Calculated properties

r²SCAN+rVV10 run on SrZrTe3 in Pnma finished: density = 5.84 g/cm³, energy above competing phases = 57 meV/atom, cohesive energy = 4.48 eV/atom, states at Fermi level = 0.05 per eV per atom
r2SCAN run on Al2Ir2Nd in P4/nmm finished: energy of formation = -0.96 eV/atom
r²SCAN+rVV10 run on chalcopyrite As2GeZn finished: shear modulus = 44 GPa, Young's modulus = 110 GPa
HSE06 run on Ga3AlN4 in Pm finished: calculated least direct gap = 3.72 eV, calculated band gap with spin-orbit coupling = 3.72 eV; vs expt.: Ga3AlN4 (alloy, P63mc): band gap 3.95 eV (film, 106 nm, 300 K, spectroscopic ellipsometry)
HSE06 run on GeSCl2 in Pnna finished: calculated band gap = 4.39 eV
r²SCAN+rVV10 run on CdN2Si(112) in I-42d (remark: may be polar) finished: surface energy = 2.53 J/m2
r2SCAN run on orthorhombic LaGaO3 in Pnma finished: density = 7.21 g/cm³, energy above competing phases = -16 meV/atom, cohesive energy = 6.02 eV/atom; vs expt.: density 7.208 g/cm³ (perovskite, from unit-cell volume)
r2SCAN run on palladseite (Pd17Se15), (110) surface plane finished: adsorption energy of O by r2SCAN = 1.71 eV, adsorption energy of CO by r2SCAN = -1.30 eV, adsorption energy of O less that of CO by r2SCAN = 3.007 eV
r2SCAN run on AgO6SbTe in P-31c (remark: no self-trapped carrier was found) finished: electron self-trapping energy = 0.00 eV
r2SCAN run on rock-salt HfN(100) in Fm-3m finished: adsorption energy of H by r2SCAN = -0.70 eV, adsorption energy of N by r2SCAN = -0.23 eV, adsorption energy of H less that of N by r2SCAN = -0.468 eV
r2SCAN run on Ba4Fe4O11 in P1 finished: density = 6.01 g/cm³, energy above competing phases = 12 meV/atom, cohesive energy = 5.35 eV/atom
r2SCAN run on CdIr2Sm2(101) in Immm finished: surface energy = 1.28 J/m2
r2SCAN run on Cu6Si2Y in I4/mmm finished: energy of formation = -0.32 eV/atom
HSE06 run on BiErO6Sr2 in P2_1/c (remark: 4f levels left out) finished: calculated least direct gap = 4.02 eV
r2SCAN run on BaGa2Mg5(130) in Immm finished: work function = 3.37 eV
r2SCAN run on RaHfO3 in Pm-3m finished: bulk modulus = 168 GPa
r2SCAN run on AlCu3Se4(112) in I-42m finished: surface energy = 0.48 J/m2
r2SCAN run on OZr4 in R-3 finished: elongation of the equilibrium shape = 1.03, flatness of the equilibrium shape = 1, share of the equilibrium shape on its main form of face = 32 %, mean surface energy of the equilibrium shape = 1.85 J/m², formation energy of a 5 nm particle = -0.941 eV per atom, sphericity of the equilibrium shape = 0.95
r2SCAN run on Cd2O7Ta2(100) in Fd-3m (remark: may be polar) finished: surface energy = 1.54 J/m2
RPBE run on double perovskite O6Sr2TaY(10-1) finished: adsorption energy of H by RPBE = 0.71 eV
r2SCAN run on monoclinic LiMnO2 in C2/m finished: density = 4.26 g/cm³, energy above competing phases = 16 meV/atom, cohesive energy = 4.81 eV/atom; vs expt.: LiMnO2 (orthorhombic, Pmmn): density 4.2 g/cm³
HSE06 run on chalcopyrite As2BeSn finished: calculated least direct gap = 1.54 eV
r2SCAN run on CuCr2Te4 in Fd-3m, (100) surface (remark: on the second side of (100), O next to Cr, H to Te) finished: energy of H2O's fragments side by side in r2SCAN = 0.48 eV
the study of a defect (r²SCAN, against HSE06's band edges) run on GeIn4S4 in Pa-3, Al_i defect finished: defect's formation energy in mid-gap, under the growth that favours it = 0.83 eV, interstitial's formation energy in mid-gap, from its element = -0.32 eV
r²SCAN+rVV10 run on rhombohedral Bi2Se3(01-15) in R-3m finished: surface energy = 0.44 J/m2
a hydrogen-like model (on r²SCAN's band mass) run on In4SnSe4 in Pa-3, interstitial Na (remark: a hydrogen-like estimate) finished: defect's donor level, below the conduction-band bottom = 0.01 eV, defect's deepest level, from the nearer band edge = 0.01 eV
r2SCAN run on N5Zr8 in P-4m2, isolated Cu impurity finished: heat of solution of Cu = 1.11 eV, heat of solution of Cu at saturation = 1.52 eV, change of volume by one atom of Cu = 14.6 Å³, excess of the heat at saturation over that from the element = 0.41 eV
r2SCAN run on Al32C in P-43m, no spin finished: energy of formation = 0.06 eV/atom
an optimally tuned hybrid (PBE-based) run on ordered AgInTe0.5S1.5 in C2 finished: tuned share of exact exchange at short range = 31.5 %, spread of the Wannier function that it's tuned on = 3.09 Å²
an optimally tuned hybrid (PBE-based) run on Cd2CuGaSe4 in I-42m finished: tuned share of exact exchange at short range = 32.3 %, spread of the Wannier function that it's tuned on = 2.84 Å²
r²SCAN+rVV10 run on Sb3SiZr5 in P6_3/mcm finished: volume = 20.8 Å³/atom
r²SCAN+U run on B2Ni5O10Sn in Pnma, neutral V_O defect finished: change of the net moment by a vacancy = 0.00 μB